DFT results

compound & symmetry & case & expt. & method & remark & result \\
\hline
orthorhombic Ge3Si & Imm2 & - & - & DFT-PBEsol & - & calculated HOMO-LUMO energy gap ΔEHL 0.053 eV \\
orthorhombic VWN2(100) surface & Imm2 & slab thickness = 8.5 Å & - & DFT-PBE & - & avg. NN distance rNN 2.059 Å; vertical distance between the film's topmost and bottommost nuclei 6.881 Å; minimum distance between any two atoms 1.974 Å \\
hexagonal RhNi & P-6m2 & - & - & LDA (VWN) & - & total magnetic moment per atom 0.7 μ_B/atom \\
monoclinic Ge3Si7 & C2 & neutral Si vacancy (VSi) (site 3 of 4), 30-atom simulation cell, Ge-rich chemical potentials & - & DFT (LDA) & doubtful: it includes the strain energy of another functional's geometry & energy of formation 3.6 eV \\
tetragonal PtAu(110) surface & P4/mmm & slab thickness = 10.1 Å & - & DFT-PBEsol & doubtful: it includes the strain energy of another functional's geometry & γ_surf 1.7 J m-2 \\
4H-tin(IV) sulfide & - & substitutional Se on the S site (SeS) (site 1 of 2), substituted fraction x = 1/16 & undoped SnS2 (4-layer polytype, P63mc): band gap = 2.22 eV (optical absorption) & HSEsol & - & calculated max. energy gap near EF 1.722 eV; calculated HOMO-LUMO energy gap ΔEHL 1.722 eV \\
AgSbO3 & Fd-3m & Au substituting for Ag, 1 in 8 & - & rev-vdW-DF2 & - & calculated HOMO-LUMO energy gap ΔEHL 0.022 eV \\
t-zirconium dioxide & - & substitutional N on the O site (NO), substituted fraction x = 1/16 & - & DFT (LDA) & - & total spin magnetic moment of the cell 1 μB; highest spin magnetic moment among all atomic sites 0.481 μB \\
Bi2TaNbSe8 & - & 2D sheet & - & PET-OMAD-S+D3(BJ) (machine-learned potential) & - & enthalpy of formation -0.3 eV per atom \\
GeSi3 & R3m & neutral F interstitial, 28-atom cell, Ge-rich & - & DFT-PBEsol & - & energy of formation -1.6 eV \\
monoclinic Ga2TeSe & Cm & - & - & PBE+D3(BJ) & - & mean interlayer spacing ⟨d⟩ 7.181 Å \\
GaAl5As4Sb2 & P1 & - & - & DFT-HSE06 & - & calculated max. energy gap near EF 1.588 eV; calculated HOMO-LUMO energy gap ΔEHL 1.588 eV \\
orthorhombic NbVSn2O8 & Immm & - & - & LAK & doubtful: it includes the strain energy of another functional's geometry & enthalpy of formation -2.4 eV per atom \\
PbSiGe2 & Pmn21 & neutral Ge vacancy (next to 1 Pb and 3 Si), 32-atom cell, from the pure elements & - & DFT-PBE & - & energy of formation 1.3 eV \\
orthorhombic aluminium tantalate & Pbcn & neutral O vacancy (VO) (next to 1 Al and 2 Ta), 48-site supercell, all Δμ = 0 relative to the elemental phases & - & DFT-r2SCAN & - & energy of formation 7.0 eV \\
Sn2CGe & P-4m2 & - & - & DFT-PBEsol & - & density of states N(E) averaged over approximately EF ± 0.4 eV 0.226 states/eV per atom \\
trigonal lithium metal & P-3m1 & Ga on a lattice site (GaLi), substituted fraction x = 1/72 & - & DFT-r2SCAN & doubtful: it includes the strain energy of another functional's geometry & energy of substitution -0.8 eV \\
hexagonal TiSiC2(11-20) surface & P6_3mc & slab thickness = 6.3 Å & - & DFT-PBEsol & - & avg. NN distance rNN 1.864 Å; vertical distance between the film's topmost and bottommost nuclei 4.924 Å; minimum distance between any two atoms 1.785 Å \\
In2Al3GaSb2As4 & C2 & - & - & PET-OMAD-S+D3(BJ) (machine-learned potential) & - & bulk modulus 61 GPa \\
orthorhombic Zr3CN2 & Immm & - & - & DFT-PBE & - & D_calc 6.969 g/cc; avg. NN distance rNN 2.307 Å; lattice parameter a 3.280 Å; b lattice parameter 4.630 Å; unit-cell edge length c 9.844 Å; mean N–neighbor distance (6 nearest neighbors) 2.324 Å \\
anti-CdI2-type tantalum hemicarbide & - & neutral C vacancy (VC), 27-atom simulation cell, C-rich chemical potentials & - & DFT-PBEsol & doubtful & energy of formation 3.1 eV \\
wurtzite SiGe & - & - & - & PET-OMAD-S (machine-learned potential) & - & cell volume per atom 21 Å3/atom \\
PdNiSi2 & Pmn21 & (010) surface, 16.1 Å film & - & DFT (LDA) & - & density of states N(E) averaged over approximately EF ± 0.2 eV 0.394 states/eV per atom \\
2H-zinc sulphide & - & - & band gap = 3.91 eV (2H, 2 K, gap at Gamma) & HSE06@PBE & - & calculated direct band gap 3.375 eV \\
rock salt zirconium mononitride(001) surface & Fm-3m & slab thickness = 20.5 Å & - & DFT-r2SCAN & doubtful: it includes the strain energy of another functional's geometry & γ_surf 1.5 J m-2 \\
2H-tantalum(IV) sulfide & - & - & formation enthalpy = -354 kJ/mol (powder, Kubaschewski's thermochemical tables) & DFT-PBE & doubtful: it includes the strain energy of another functional's geometry & enthalpy of formation -1.1 eV per atom \\
orthorhombic MgAl3B8 & Pmmm & neutral C at an interstitial site (C_i), 48-site supercell, all Δμ = 0 relative to the elemental phases & - & DFT-r2SCAN & - & energy of formation 3.4 eV \\
MgO & Fm-3m & (001) surface, 10.5 Å film & - & DFT-PBEsol & - & avg. NN distance rNN 2.102 Å; vertical distance between the film's topmost and bottommost nuclei 8.492 Å; minimum distance between any two atoms 2.092 Å \\
HfO2 & - & (001) film, about 8 Å thick, with Si for the outermost Hf & - & DFT-PBEsol & - & avg. NN distance rNN 1.824 Å; out-of-plane distance between the outermost atoms 6.081 Å; shortest interatomic distance between a substituted site and the remainder of the film 1.662 Å \\
rock-salt TiN & Fm-3m & (001) surface, 16.8 Å film & - & DFT-PBE & doubtful: it includes the strain energy of another functional's geometry & γ_surf 1.1 J m-2 \\
trigonal Mo2SeTe3 & P3m1 & neutral Mo vacancy (VMo) (site 1 of 4), 36-site supercell, all Δμ = 0 relative to the elemental phases & - & r²SCAN+rVV10 & doubtful: it includes the strain energy of another functional's geometry & energy of formation 3.8 eV \\
hexagonal Ti2Nb3N5 & P-6m2 & - & - & PET-MAD-S 1.6 (machine-learned potential) & - & Hill shear modulus 184.5 GPa; aggregate Young's modulus Y (VRH) 441.5 GPa; elastic modulus C11 484.6 GPa; elastic modulus C12 105.7 GPa; elastic modulus C13 91.71 GPa; elastic modulus C33 646.9 GPa \\